{"formula": "SrInAlTe4", "sg": "P4/nbm", "case": "at 600 K", "xc": "r2SCAN+rVV10", "lattice thermal conductivity along the a axis [W m⁻¹ K⁻¹]": 0.73, "lattice thermal conductivity along [010] [W m⁻¹ K⁻¹]": 0.73, "phonon thermal conductivity parallel to c [W m⁻¹ K⁻¹]": 1.2}
{"formula": "Al2SeS2", "sg": "C2/m", "case": "at 600 K", "xc": "r2SCAN+rVV10", "lattice thermal conductivity along [010] [W m⁻¹ K⁻¹]": 3.9}
{"formula": "berthierite (FeSb2S4)", "sg": "Pnma", "case": "at 300 K", "xc": "r²SCAN", "phonon thermal conductivity (κ_ph) [W m⁻¹ K⁻¹]": 1.3, "phonon thermal conductivity of the isotopically pure crystal [W m⁻¹ K⁻¹]": 1.3, "lattice thermal conductivity κ_L for 100 nm grains [W m⁻¹ K⁻¹]": 1.0, "lattice contribution to the thermal diffusivity [mm²/s]": 0.75, "volumetric heat capacity at constant volume [MJ/(m³ K)]": 1.73, "heat-capacity-weighted anharmonic linewidth-to-frequency ratio in percent": 4.6}
{"formula": "magnesium thioaluminate", "sg": "R-3m", "case": "at 600 K", "xc": "r2SCAN+rVV10", "phonon thermal conductivity (κ_ph) [W m⁻¹ K⁻¹]": 8.1, "phonon thermal conductivity of the isotopically pure crystal [W m⁻¹ K⁻¹]": 8.1, "lattice thermal conductivity κ_L for 100 nm grains [W m⁻¹ K⁻¹]": 5.9, "lattice contribution to the thermal diffusivity [mm²/s]": 4.2, "volumetric heat capacity at constant volume [MJ/(m³ K)]": 1.93, "heat-capacity-weighted anharmonic linewidth-to-frequency ratio in percent": 2.4}
{"formula": "MgZrRhAl", "sg": "F-43m", "case": "at 600 K", "xc": "r²SCAN", "phonon thermal conductivity (κ_ph) [W m⁻¹ K⁻¹]": 3.7, "phonon thermal conductivity of the isotopically pure crystal [W m⁻¹ K⁻¹]": 3.7, "lattice thermal conductivity κ_L for 100 nm grains [W m⁻¹ K⁻¹]": 3.0, "lattice contribution to the thermal diffusivity [mm²/s]": 1.5, "volumetric heat capacity at constant volume [MJ/(m³ K)]": 2.43, "heat-capacity-weighted anharmonic linewidth-to-frequency ratio in percent": 2.3}
{"formula": "rhodium bromide", "sg": "C2/m", "case": "at 600 K", "xc": "r2SCAN+rVV10", "lattice thermal conductivity along the a axis [W m⁻¹ K⁻¹]": 3.5, "lattice thermal conductivity along [010] [W m⁻¹ K⁻¹]": 3.5, "phonon thermal conductivity parallel to c [W m⁻¹ K⁻¹]": 0.86}
{"formula": "CuV(PO4)2", "sg": "P21/m", "case": "at 600 K", "xc": "r²SCAN", "lattice thermal conductivity along the a axis [W m⁻¹ K⁻¹]": 2.7, "lattice thermal conductivity along [010] [W m⁻¹ K⁻¹]": 3.8, "phonon thermal conductivity parallel to c [W m⁻¹ K⁻¹]": 3.4}
{"formula": "Mg4MnO5", "sg": "C2/m", "case": "at 300 K", "xc": "r2SCAN+U", "lattice thermal conductivity along the a axis [W m⁻¹ K⁻¹]": 17, "lattice thermal conductivity along [010] [W m⁻¹ K⁻¹]": 22, "phonon thermal conductivity parallel to c [W m⁻¹ K⁻¹]": 14}
{"formula": "cadmium diarsenide", "sg": "I4122", "case": "at 600 K", "xc": "r2SCAN+rVV10", "phonon thermal conductivity (κ_ph) [W m⁻¹ K⁻¹]": 1.7, "phonon thermal conductivity of the isotopically pure crystal [W m⁻¹ K⁻¹]": 1.7, "lattice thermal conductivity κ_L for 100 nm grains [W m⁻¹ K⁻¹]": 1.2, "lattice contribution to the thermal diffusivity [mm²/s]": 1.1, "volumetric heat capacity at constant volume [MJ/(m³ K)]": 1.64, "heat-capacity-weighted anharmonic linewidth-to-frequency ratio in percent": 4.1}
{"formula": "neodymium oxide chloride", "sg": "P4/nmm", "case": "at 300 K", "xc": "r²SCAN", "lattice thermal conductivity along the a axis [W m⁻¹ K⁻¹]": 7.8, "lattice thermal conductivity along [010] [W m⁻¹ K⁻¹]": 7.8, "phonon thermal conductivity parallel to c [W m⁻¹ K⁻¹]": 2.1}
{"formula": "Zn3P2S8", "sg": "P-4n2", "case": "at 300 K", "xc": "r²SCAN", "lattice thermal conductivity along the a axis [W m⁻¹ K⁻¹]": 3.8, "lattice thermal conductivity along [010] [W m⁻¹ K⁻¹]": 3.8, "phonon thermal conductivity parallel to c [W m⁻¹ K⁻¹]": 5.6}
{"formula": "ZrCoAs", "sg": "F-43m", "case": "at 600 K", "xc": "r²SCAN", "phonon thermal conductivity (κ_ph) [W m⁻¹ K⁻¹]": 11, "phonon thermal conductivity of the isotopically pure crystal [W m⁻¹ K⁻¹]": 11, "lattice thermal conductivity κ_L for 100 nm grains [W m⁻¹ K⁻¹]": 8.6, "lattice contribution to the thermal diffusivity [mm²/s]": 4.3, "volumetric heat capacity at constant volume [MJ/(m³ K)]": 2.49, "heat-capacity-weighted anharmonic linewidth-to-frequency ratio in percent": 0.97}
{"formula": "Mg2Al3TiS8", "sg": "R-3m", "case": "at 600 K", "xc": "r²SCAN", "lattice thermal conductivity along the a axis [W m⁻¹ K⁻¹]": 3.8, "lattice thermal conductivity along [010] [W m⁻¹ K⁻¹]": 3.8, "phonon thermal conductivity parallel to c [W m⁻¹ K⁻¹]": 3.7}
{"formula": "scandium oxide chloride", "sg": "Pmmn", "case": "at 600 K", "xc": "r2SCAN+rVV10", "phonon thermal conductivity (κ_ph) [W m⁻¹ K⁻¹]": 3.9, "phonon thermal conductivity of the isotopically pure crystal [W m⁻¹ K⁻¹]": 4.0, "lattice thermal conductivity κ_L for 100 nm grains [W m⁻¹ K⁻¹]": 3.4, "lattice contribution to the thermal diffusivity [mm²/s]": 1.8, "volumetric heat capacity at constant volume [MJ/(m³ K)]": 2.13, "heat-capacity-weighted anharmonic linewidth-to-frequency ratio in percent": 5.9}
{"formula": "titanium triselenide", "sg": "P21/m", "case": "at 300 K", "xc": "r2SCAN+rVV10", "phonon thermal conductivity (κ_ph) [W m⁻¹ K⁻¹]": 3.5, "phonon thermal conductivity of the isotopically pure crystal [W m⁻¹ K⁻¹]": 3.6, "lattice thermal conductivity κ_L for 100 nm grains [W m⁻¹ K⁻¹]": 2.7, "lattice contribution to the thermal diffusivity [mm²/s]": 2.0, "volumetric heat capacity at constant volume [MJ/(m³ K)]": 1.79, "heat-capacity-weighted anharmonic linewidth-to-frequency ratio in percent": 3.4}
{"formula": "Cu2Ge2AsP3", "sg": "C2", "case": "at 300 K", "xc": "r²SCAN", "remark": "metallic, and in good metals electrons carry most of the heat; the lattice part leaves out scattering by electrons, so may be too high", "lattice thermal conductivity along the a axis [W m⁻¹ K⁻¹]": 17, "lattice thermal conductivity along [010] [W m⁻¹ K⁻¹]": 13, "phonon thermal conductivity parallel to c [W m⁻¹ K⁻¹]": 16}
{"formula": "indium antimonate", "sg": "P21/c", "case": "at 300 K", "xc": "r²SCAN", "phonon thermal conductivity (κ_ph) [W m⁻¹ K⁻¹]": 21, "phonon thermal conductivity of the isotopically pure crystal [W m⁻¹ K⁻¹]": 22, "lattice thermal conductivity κ_L for 100 nm grains [W m⁻¹ K⁻¹]": 12, "lattice contribution to the thermal diffusivity [mm²/s]": 8.5, "volumetric heat capacity at constant volume [MJ/(m³ K)]": 2.53, "heat-capacity-weighted anharmonic linewidth-to-frequency ratio in percent": 0.93}
{"formula": "Dy2OS2", "sg": "P21/c", "case": "at 600 K", "xc": "r²SCAN", "phonon thermal conductivity (κ_ph) [W m⁻¹ K⁻¹]": 2.0, "phonon thermal conductivity of the isotopically pure crystal [W m⁻¹ K⁻¹]": 2.0, "lattice thermal conductivity κ_L for 100 nm grains [W m⁻¹ K⁻¹]": 1.6, "lattice contribution to the thermal diffusivity [mm²/s]": 0.94, "volumetric heat capacity at constant volume [MJ/(m³ K)]": 2.09, "heat-capacity-weighted anharmonic linewidth-to-frequency ratio in percent": 3.4}
{"formula": "manganese thiophosphate", "sg": "C2/m", "case": "at 300 K", "xc": "r2SCAN+rVV10", "phonon thermal conductivity (κ_ph) [W m⁻¹ K⁻¹]": 5.0, "phonon thermal conductivity of the isotopically pure crystal [W m⁻¹ K⁻¹]": 5.0, "lattice thermal conductivity κ_L for 100 nm grains [W m⁻¹ K⁻¹]": 3.0, "lattice contribution to the thermal diffusivity [mm²/s]": 2.9, "volumetric heat capacity at constant volume [MJ/(m³ K)]": 1.74, "heat-capacity-weighted anharmonic linewidth-to-frequency ratio in percent": 1.9, "measured": "thermal conductivity = 1.1 W/(m K) (single crystal, along c, 300 K, time-resolved magneto-optical Kerr effect)"}
{"formula": "ordered AlSb0.5P0.5", "sg": "I-42d", "case": "at 300 K", "xc": "r2SCAN+rVV10", "phonon thermal conductivity (κ_ph) [W m⁻¹ K⁻¹]": 32, "phonon thermal conductivity of the isotopically pure crystal [W m⁻¹ K⁻¹]": 32, "lattice thermal conductivity κ_L for 100 nm grains [W m⁻¹ K⁻¹]": 8.3, "lattice contribution to the thermal diffusivity [mm²/s]": 22, "volumetric heat capacity at constant volume [MJ/(m³ K)]": 1.48, "heat-capacity-weighted anharmonic linewidth-to-frequency ratio in percent": 0.41}
{"formula": "K2PtS2", "sg": "Immm", "case": "at 600 K", "xc": "r²SCAN", "phonon thermal conductivity (κ_ph) [W m⁻¹ K⁻¹]": 1.8, "phonon thermal conductivity of the isotopically pure crystal [W m⁻¹ K⁻¹]": 1.8, "lattice thermal conductivity κ_L for 100 nm grains [W m⁻¹ K⁻¹]": 1.5, "lattice contribution to the thermal diffusivity [mm²/s]": 1.1, "volumetric heat capacity at constant volume [MJ/(m³ K)]": 1.68, "heat-capacity-weighted anharmonic linewidth-to-frequency ratio in percent": 4.8}
{"formula": "AgCuVO4", "sg": "Pnma", "case": "at 300 K", "xc": "r²SCAN", "phonon thermal conductivity (κ_ph) [W m⁻¹ K⁻¹]": 1.7, "phonon thermal conductivity of the isotopically pure crystal [W m⁻¹ K⁻¹]": 1.7, "lattice thermal conductivity κ_L for 100 nm grains [W m⁻¹ K⁻¹]": 1.5, "lattice contribution to the thermal diffusivity [mm²/s]": 0.61, "volumetric heat capacity at constant volume [MJ/(m³ K)]": 2.73, "heat-capacity-weighted anharmonic linewidth-to-frequency ratio in percent": 4.0}
{"formula": "LaFeTeO6", "sg": "P-31c", "case": "at 300 K", "xc": "r2SCAN+U", "lattice thermal conductivity along the a axis [W m⁻¹ K⁻¹]": 6.3, "lattice thermal conductivity along [010] [W m⁻¹ K⁻¹]": 6.3, "phonon thermal conductivity parallel to c [W m⁻¹ K⁻¹]": 5.3}
{"formula": "hexagonal FeInO3", "case": "at 300 K", "xc": "r2SCAN+U", "lattice thermal conductivity along the a axis [W m⁻¹ K⁻¹]": 22, "lattice thermal conductivity along [010] [W m⁻¹ K⁻¹]": 22, "phonon thermal conductivity parallel to c [W m⁻¹ K⁻¹]": 19}
{"formula": "ordered Mg0.5Cd0.5S", "sg": "I41/amd", "case": "at 300 K", "xc": "r²SCAN", "phonon thermal conductivity (κ_ph) [W m⁻¹ K⁻¹]": 3.6, "phonon thermal conductivity of the isotopically pure crystal [W m⁻¹ K⁻¹]": 3.6, "lattice thermal conductivity κ_L for 100 nm grains [W m⁻¹ K⁻¹]": 2.0, "lattice contribution to the thermal diffusivity [mm²/s]": 1.8, "volumetric heat capacity at constant volume [MJ/(m³ K)]": 2.02, "heat-capacity-weighted anharmonic linewidth-to-frequency ratio in percent": 5.4}
{"formula": "CeMn(AsO4)2", "sg": "I-4m2", "case": "at 300 K", "xc": "r2SCAN+U", "phonon thermal conductivity (κ_ph) [W m⁻¹ K⁻¹]": 2.5, "phonon thermal conductivity of the isotopically pure crystal [W m⁻¹ K⁻¹]": 2.5, "lattice thermal conductivity κ_L for 100 nm grains [W m⁻¹ K⁻¹]": 2.2, "lattice contribution to the thermal diffusivity [mm²/s]": 1.1, "volumetric heat capacity at constant volume [MJ/(m³ K)]": 2.42, "heat-capacity-weighted anharmonic linewidth-to-frequency ratio in percent": 3.5}
{"formula": "YZnPO", "sg": "R-3m", "case": "at 600 K", "xc": "r²SCAN", "lattice thermal conductivity along the a axis [W m⁻¹ K⁻¹]": 4.6, "lattice thermal conductivity along [010] [W m⁻¹ K⁻¹]": 4.6, "phonon thermal conductivity parallel to c [W m⁻¹ K⁻¹]": 2.9}
{"formula": "Ca4P6N12S", "sg": "I-43m", "case": "at 300 K", "xc": "r²SCAN", "phonon thermal conductivity (κ_ph) [W m⁻¹ K⁻¹]": 4.6, "phonon thermal conductivity of the isotopically pure crystal [W m⁻¹ K⁻¹]": 4.8, "lattice thermal conductivity κ_L for 100 nm grains [W m⁻¹ K⁻¹]": 3.8, "lattice contribution to the thermal diffusivity [mm²/s]": 2.5, "volumetric heat capacity at constant volume [MJ/(m³ K)]": 1.82, "heat-capacity-weighted anharmonic linewidth-to-frequency ratio in percent": 1.6}
{"formula": "X1-neodymium oxyorthosilicate", "case": "at 300 K", "xc": "r²SCAN", "phonon thermal conductivity (κ_ph) [W m⁻¹ K⁻¹]": 3.3, "phonon thermal conductivity of the isotopically pure crystal [W m⁻¹ K⁻¹]": 3.4, "lattice thermal conductivity κ_L for 100 nm grains [W m⁻¹ K⁻¹]": 2.5, "lattice contribution to the thermal diffusivity [mm²/s]": 1.5, "volumetric heat capacity at constant volume [MJ/(m³ K)]": 2.21, "heat-capacity-weighted anharmonic linewidth-to-frequency ratio in percent": 2.4, "measured": "thermal conductivity = 2.26 W/(m K) (polycrystal, 295 K, hot disk)"}
{"formula": "protoenstatite (magnesium metasilicate)", "case": "at 600 K", "xc": "r²SCAN", "lattice thermal conductivity along the a axis [W m⁻¹ K⁻¹]": 2.2, "lattice thermal conductivity along [010] [W m⁻¹ K⁻¹]": 2.3, "phonon thermal conductivity parallel to c [W m⁻¹ K⁻¹]": 5.1}
{"formula": "Ca4Ta2O9", "sg": "P21/c", "case": "at 600 K", "xc": "r²SCAN", "phonon thermal conductivity (κ_ph) [W m⁻¹ K⁻¹]": 1.6, "phonon thermal conductivity of the isotopically pure crystal [W m⁻¹ K⁻¹]": 1.6, "lattice thermal conductivity κ_L for 100 nm grains [W m⁻¹ K⁻¹]": 1.5, "lattice contribution to the thermal diffusivity [mm²/s]": 0.54, "volumetric heat capacity at constant volume [MJ/(m³ K)]": 3.04, "heat-capacity-weighted anharmonic linewidth-to-frequency ratio in percent": 7.2}
{"formula": "zirconium(IV) oxide", "sg": "Pnma", "case": "at 600 K", "xc": "r²SCAN", "lattice thermal conductivity along the a axis [W m⁻¹ K⁻¹]": 5.8, "lattice thermal conductivity along [010] [W m⁻¹ K⁻¹]": 8.2, "phonon thermal conductivity parallel to c [W m⁻¹ K⁻¹]": 7.7}